Calculations on the (001) facet of monoclinic AgAuTe (space group C2/m) with r2SCAN yield a surface energy γ of 0.2 J/m^2.
Calculations on tetragonal UMn$_2$Ge$_2$ (space group I4/mmm) with r2SCAN yield a maximum local magnetic moment of 3.54 Bohr magnetons, a J$_s$ of 0.00 T, a magnitude of the spin polarization at the Fermi level of 0.00 % and a min(E$_{non}$-FM) − E$_{FM}$ of -106 meV per magnetic atom. Measurements on it find a net moment of 1.2 μB/atom (roughly, at a low temperature, by pulsed-field magnetisation, on a single crystal).
With r2SCAN, we obtain for cubic Zr$_2$N (space group Pn$\bar{3}$m) (NM calculation) a mass per unit volume of 5.63 g cm⁻³, an atomisation energy per atom of 6.22 eV per atom and a D(E$_F$) of 1.036 per eV per atom.
Calculations on the (101) surface of BaSc2Te4 (space group Pnma) with r²SCAN+rVV10 yield a surface energy γ of 0.7 J/m^2.
With HSE06, we obtain for CuCdGaS3 (space group Cm) a computed minimum direct energy gap of 1.42 eV and a bandgap calculated with spin–orbit coupling (SOC) of 1.41 eV.
With r2SCAN, we obtain for the (0001) facet of hexagonal LaTiGe$_3$ (space group P6$_3$/mmc) a surface energy γ of 1.3 J/m^2.
With r²SCAN+rVV10, we obtain for the (012) facet of orthorhombic Y$_4$TeS$_2$ (space group Cmcm) an electron work function of 3.5 eV.
Calculations on the (110) facet of orthorhombic magnesium orthovanadate (Mg$_3$V$_2$O$_8$) (space group Cmce) with r²SCAN+U yield an anion-site hydrogen adsorption energy ΔE$_{ads}$ of -0.16 eV.
With r2SCAN, we obtain for interstitial F in SrLaGa4 (space group P6/mmm) a F binding energy (one added atom) of 4.43 eV, a ΔV on adding one F atom of 8.0 Å³ and a difference in total cell magnetic moment (with minus without one interstitial F atom) of 0.00 Bohr magnetons.
Calculations on sphalerite-type cadmium selenide with HSE06 yield a computed minimum direct energy gap of 1.52 eV. Experimentally, it has a band gap of 1.7 eV (sphalerite, 300 K, direct).
Calculations on cubic pyrochlore yttrium pyrogermanate with HSE06 yield a computed minimum direct energy gap of 5.31 eV.
With r2SCAN, we obtain for tetragonal Pb$_{16}$Ti$_{15}$RuO$_{48}$ (space group I4mm) (remark: the magnetic order is undecided) a maximum local magnetic moment of 0.94 Bohr magnetons, a J$_s$ of 0.02 T and a min(E$_{non}$-FM) − E$_{FM}$ of 0.0 meV per magnetic atom.
Calculations on B2 CoAl (space group Pm-3m) with r2SCAN yield a maximum local magnetic moment of 0.59 Bohr magnetons, a J$_s$ of 0.00 T, a magnitude of the spin polarization at the Fermi level of 0.00 % and a min(E$_{non}$-FM) − E$_{FM}$ of -21 meV per magnetic atom.
Calculations on orthorhombic SrNb$_8$O$_{14}$ (space group Pbam) with HSE06 yield a computed minimum direct energy gap of 0.93 eV, a bandgap calculated with spin–orbit coupling (SOC) of 0.93 eV, a mass per unit volume of 6.26 g cm⁻³ and a decomposition energy ΔE$_d$ (compound minus competing phases) of -25 meV per atom.
Calculations on AgGa2AsSe2 (space group Cc) with r²SCAN+rVV10 yield a net magnetization of 0.0 μ_B/atom.
Calculations on the (210) facet of orthorhombic La$_2$ZrO$_5$ (space group Pnma) with r²SCAN+rVV10 yield a surface energy γ of 1.0 J/m^2.
With HSEsol, we obtain for 3C-SiC (space group F-43m) a V/N of 10 Å^3/atom. Experimentally, SiC (F-43m) has a volume of 10.35 Å³/atom (diffraction).
Calculations on monoclinic TbInGe$_2$O$_7$ (space group C2) with HSE06 (remark: 4f levels left out) yield a computed minimum direct energy gap of 4.71 eV.
With r2SCAN, we obtain for trigonal ZrFe$_3$ (space group P3m1) a V/N of 14 Å^3/atom.
With r²SCAN+rVV10, we obtain for rhombohedral K$_2$As (space group R$\bar{3}$m) a net magnetization of 0.0 μ_B/atom.
With r2SCAN, we obtain for the (01$\bar{1}$5) facet of η-Hf$_3$N$_2$ a r2SCAN E$_{ads}$(H$_2$, molecular) of -0.19 eV.
Calculations on Ir7Ga (space group Fm-3m) with r2SCAN yield a computed electronic band gap of 0.0 eV.
With r2SCAN, we obtain for hexagonal Ti$_{16}$C$_8$BiAs$_7$ (space group P$\bar{6}$m2) a mass per unit volume of 6.11 g cm⁻³, a decomposition energy ΔE$_d$ (compound minus competing phases) of 53 meV per atom, an atomisation energy per atom of 5.89 eV per atom and a D(E$_F$) of 0.57 per eV per atom.
With r2SCAN, we obtain for tetragonal MnCo$_5$Ga$_4$ (space group P4/mmm) a G-modulus of 92 GPa and a Young's modulus of elasticity of 235 GPa.
Calculations on Hf2Ni (space group I4/mcm) with LDA yield a net magnetization of 0.0 μ_B/atom.
With RPBE, we obtain for the (11$\bar{2}$2) facet of hexagonal Hf$_5$Ga$_3$ (space group P6$_3$/mcm) a H adsorption energy (RPBE) of -1.13 eV, an OOH adsorption energy (RPBE) of 1.996 eV and a RPBE adsorption energy of H relative to that of OOH of -3.12 eV.
With r²SCANh, we obtain for monoclinic Ti$_{16}$Sn$_7$O$_{46}$(CO$_2$) (space group C2/m) a V/N of 11 Å^3/atom.
With r2SCAN, we obtain for monoclinic MnFe$_3$Ga$_2$ (space group C2/c) a K$_0$ of 139 GPa.
With r2SCAN, we obtain for orthorhombic La$_8$RuIr$_{24}$Al$_{15}$ (space group Cmm2) a V/N of 18 Å^3/atom.
Calculations on AgCuAl2Te2Se2 (space group C2) with r²SCAN+rVV10 yield a computed electronic band gap of 1.3 eV.
With r2SCAN, we obtain for the (11$\bar{2}$0) facet of rhombohedral TiVO$_3$ (space group R3c) a r2SCAN E$_{ads}$(H$_2$, molecular) of -0.40 eV.
Calculations on cubic Ca$_3$Rh$_4$Ga$_4$ (space group I$\bar{4}$3m) with r2SCAN yield a net magnetization of 0.0 μ_B/atom.